DFT results

At the PBEsol level, a neutral sulfur monovacancy (site 2 of 2) in a sheet of Pt₃TeS₄Se (periodic cell with 36 atoms) (remark: doubtful) shows a conduction band minimum below the vacuum level of 4.26 eV.
According to BEEF-vdW, a neutral hafnium monovacancy in HfPtCuIn (F4̄3m) (periodic cell with 32 atoms) has a DOS within ~0.4 eV of EF of 0.445 states/eV per atom.
According to r2SCAN+D3(BJ), a (001)-oriented surface of TiPdSi (Pnma) (film thickness 3.7 Å) has a work function of 3.77 eV.
According to mBEEF, the (100) surface of PbClI (P4/nmm) (7.1 Å film) has a conduction band minimum below the vacuum level of 4.13 eV.
At the LDA level, AlGeO₃ (P3̄1m) shows an atomic volume of 11.5 Å³/atom.
According to PBEsol, S substituting for O (next to 1 Fe) in K2NaFeO3 (Cmme) (1 in 12) has a substitutional energy of 1.34 eV.
According to LDA+U, a neutral oxygen monovacancy (6-fold site) in Na₄NpO₅ (I4/m) (periodic cell with 30 atoms) has a total magnetic moment per cell of 5 μB and a largest on-site spin moment of 1.623 μB.
According to PBEsol, a (101) film of MoSi₂ (approximately 12 Å thick, with As on the outermost Si sites) has a mean nearest-neighbor separation of 2.574 Å, a z_max − z_min of the atomic positions of 10.86 Å and a dNN between a substituted site and the rest of the film of 2.598 Å.
At the r2SCAN level, a neutral oxygen monovacancy (next to 2 Ti) in Sr₃Ti₂AlO₉ (P3̄m1) (periodic cell with 45 atoms) shows a DOS within ~0.4 eV of EF of 0.272 states/eV per atom.
At the PBEsol level, In₃Ti₂SnO₆ (C2/m) shows a magnetic moment of 0.12 μB per atom.
At the r2SCAN level, a neutral lanthanum antisite on the zinc site in CaLa₂Zn (Immm) (pure-element reservoirs, 36-atom supercell) shows an E_f of 1.22 eV.
At the PBEsol+SOC level, calcium at the potassium position in beta1-K₂UF₆ (dopant: Ca, 16.7%) (remark: doubtful: the moment doesn't fit the electron count, so bands are partly filled on this k-mesh) shows a total magnetic moment per cell of 5.774 μB, a largest on-site spin moment of 1.876 μB and a maximum absolute local orbital moment of 3.556 μB.
At the TM level, covellite CuS (P63/mmc) shows a DOS within ~0.4 eV of EF of 0.339 states/eV per atom.
At the r2SCAN+rVV10 level, a (100)-oriented surface of WRuNi₂ (I4̄m2) (film thickness 7.4 Å) shows a DOS within ~0.2 eV of EF of 1.023 states/eV per atom.
At the r2SCAN+rVV10 level, a (001)-oriented surface of WCr (Imma) (film thickness 4.3 Å) shows a surface energy γ of 3.59 J/m².
According to PBEsol, a (100)-oriented surface of Ca₂Pd₂Bi (P4/mbm) (film thickness 7.8 Å) has a work function of 2.92 eV.
According to HSE06, a (100)-oriented surface of RhAu₃Cu₄ (C2/m) (film thickness 4.0 Å) (remark: doubtful: it includes the strain energy of another functional's geometry) has a surface energy γ of 1.37 J/m².
At the PBEsol level, a neutral nickel monovacancy (6-fold site) in PtNi₅Se₈ (I4̄m2) (periodic cell with 28 atoms) shows a DOS within ~0.4 eV of EF of 0.600 states/eV per atom.
At the HSE06 level, the (11-20) surface of LaNbSi3 (P63/mmc) (6.2 Å film) shows a computed electronic band gap of 0.00 eV.
At the LDA level, ZnIn₂Se₄ (P4̄2m) shows an atomic volume of 25.4 Å³/atom. Experimentally, ZnIn2Se4 (I-4) has a volume of 26.60 Å³/atom (diffraction).
At the r2SCAN+SOC level, B substituting for N (5-fold site) in Ta4N5 (I4/m) (1 in 20) shows a DOS within ~0.4 eV of EF of 0.174 states/eV per atom.
At the PBEsol level, FeBi₂SnO₆ (P2₁/c) shows a θD^el of 344.4 K.
According to r2SCAN, a neutral nickel antisite on the aluminum site in FeCoNiAl (F4̄3m) (pure-element reservoirs, 32-atom supercell) has an E_f of 1.19 eV.
At the HSE06 level, a (112̄0)-oriented surface of CoPtNiAl (R3m) (film thickness 5.4 Å) (remark: doubtful: it includes the strain energy of another functional's geometry) shows a surface energy γ of 1.43 J/m².